Within HSE06+D3(BJ), V_F^{×} (site 5 of 6) in BaRh2F12 (space group P-1) (30 atoms per supercell) (remark: doubtful) is found to have a computed maximum gap around the Fermi energy of 1.390 eV. Within HSE, Mg3CdS2Se2 (space group Cmm2) is found to have a computed maximum gap around the Fermi energy of 3.182 eV and a computed gap between the highest occupied and lowest unoccupied levels of 3.182 eV. Ga_Hg in CdHg2Te3 (space group I-4m2) (1 of 10 replaced) was studied in HSE, where its computed maximum gap around the Fermi energy equals 0.332 eV and its computed gap between the highest occupied and lowest unoccupied levels equals 0.000 eV. A neutral H vacancy (site 2 of 3) in LiYB4H16 (space group P-42m) (44-atom cell) was studied in RS-DDH (remark: doubtful), where its computed maximum gap around the Fermi energy equals 3.931 eV. V_Mn^{×} in MnCl4 (manganese tetrachloride) (space group C2/c) (30 atoms per supercell) was studied in r²SCAN+rVV10, where its computed maximum gap around the Fermi energy equals 0.510 eV and its computed gap between the highest occupied and lowest unoccupied levels equals 0.058 eV. Within LDA, Cd substituting for Al (site 2 of 4) in ScIn3Al4N8 (space group P3m1) (25% Cd) is found to have a computed maximum gap around the Fermi energy of 0.298 eV and a computed gap between the highest occupied and lowest unoccupied levels of 0.000 eV. Within HSE, MgHgSe2 (space group Pmn21) is found to have a computed maximum gap around the Fermi energy of 1.311 eV and a computed gap between the highest occupied and lowest unoccupied levels of 1.311 eV. Within mBEEF, He_i^{×} in InSbCl6 (space group P312) (24 atoms per supercell) is found to have a computed maximum gap around the Fermi energy of 3.235 eV and a computed gap between the highest occupied and lowest unoccupied levels of 3.235 eV. Hg substituting for Zn (site 3 of 3) in CaZn7O8 (space group P3m1) (14.3% Hg) was studied in GGA-PBEsol, where its computed maximum gap around the Fermi energy equals 0.423 eV and its computed gap between the highest occupied and lowest unoccupied levels equals 0.423 eV. S_N (site 3 of 3) in B3N2P (space group C222) (1 of 8 replaced) was studied in TASK, where its computed maximum gap around the Fermi energy equals 1.402 eV and its computed gap between the highest occupied and lowest unoccupied levels equals 0.000 eV. Zn3Al2S5Se (space group R3) was studied in HSE, where its computed maximum gap around the Fermi energy equals 3.474 eV and its computed gap between the highest occupied and lowest unoccupied levels equals 3.474 eV. Within r²SCAN, Zn5In2S8 (space group I-4m2) is found to have a computed maximum gap around the Fermi energy of 2.008 eV and a computed gap between the highest occupied and lowest unoccupied levels of 2.008 eV. When Zn5In2S8 (hexagonal) is measured, the band gap is 2.84 eV. Li_i^{×} in Cu2MnSiSe4 (space group I-42m) (32 atoms per supercell) was studied in HSE (remark: doubtful: the moment doesn't fit the electron count, so bands are partly filled on this k-mesh), where its computed maximum gap around the Fermi energy equals 1.462 eV, its computed gap between the highest occupied and lowest unoccupied levels equals 0.000 eV, its total magnetic moment per cell equals 19.25 μB and its largest local magnetic moment (spin contribution) equals 4.432 μB. Within HSE, Mo2SeTe3 (space group P2/m) is found to have a computed maximum gap around the Fermi energy of 1.063 eV and a computed gap between the highest occupied and lowest unoccupied levels of 1.063 eV. Within HSE, Sb_Te (next to 6 Pb) in Pb3SnSe2Te2 (space group R3m) (1 of 8 replaced) is found to have a computed maximum gap around the Fermi energy of 0.486 eV and a computed gap between the highest occupied and lowest unoccupied levels of 0.000 eV. N substituting for O (site 8 of 9) in Al2O3 (space group Pm) (1 in 18) was studied in HSE (remark: doubtful), where its computed maximum gap around the Fermi energy equals 3.255 eV. When undoped Al2O3 (sapphire, R-3c) is measured, the band gap is 9.0 eV (300 K). Within r²SCAN, Sn_As in BaZrAs2O8 (space group P-3) (1 of 6 replaced) is found to have a computed maximum gap around the Fermi energy of 2.839 eV and a computed gap between the highest occupied and lowest unoccupied levels of 1.495 eV. Within r²SCAN, Cu_Mg in K2Mg2AsBi (space group P4mm) (1 of 8 replaced) is found to have a computed maximum gap around the Fermi energy of 0.802 eV and a computed gap between the highest occupied and lowest unoccupied levels of 0.000 eV. Within DD-RSH-CAM, GeBi4Te7 (space group P-3m1) is found to have a computed maximum gap around the Fermi energy of 0.787 eV and a computed gap between the highest occupied and lowest unoccupied levels of 0.787 eV. As measured, it has a band gap of 0.22 eV (0 K). V_Se^{×} in MgCdSeTe (space group Cc) (32 atoms per supercell) was studied in MS-B86bl, where its computed maximum gap around the Fermi energy equals 1.849 eV and its computed gap between the highest occupied and lowest unoccupied levels equals 1.849 eV. Within HSE, Sc_Nb in Ca2Nb2O7 (calcium pyroniobate) (space group Fd-3m) (1 of 8 replaced) is found to have a computed maximum gap around the Fermi energy of 3.258 eV, a computed gap between the highest occupied and lowest unoccupied levels of 0.773 eV, a total magnetic moment per cell of 2 μB and a largest local magnetic moment (spin contribution) of 0.462 μB. In the lab, undoped Ca2Nb2O7 (phase not stated) shows a band gap of 4.3 eV (powder). A neutral La vacancy in BaLaNO (space group Pca21) (32-atom cell) was studied in HSE06+SOC, where its computed maximum gap around the Fermi energy equals 1.265 eV, its computed gap between the highest occupied and lowest unoccupied levels equals 1.265 eV, its total magnetic moment per cell equals 2.986 μB, its largest local magnetic moment (spin contribution) equals 0.546 μB and its magnitude of the largest atomic orbital magnetic moment equals 0.029 μB. Within HSE, GdScO3 (gadolinium scandate) (space group Pnma) is found to have a computed maximum gap around the Fermi energy of 6.147 eV, a computed gap between the highest occupied and lowest unoccupied levels of 6.147 eV and a largest local magnetic moment (spin contribution) of 6.856 μB. Te_Mg (site 2 of 2) in beta-magnesium molybdate (1 of 8 replaced) was studied in HSE, where its computed maximum gap around the Fermi energy equals 3.118 eV and its computed gap between the highest occupied and lowest unoccupied levels equals 1.272 eV. Experimentally, MgMoO4 (C2/m) has an optical gap of 4.97 eV (the energy at which the edge's Urbach tails converge, from 100 to 500 K, by optical absorption, on a single crystal).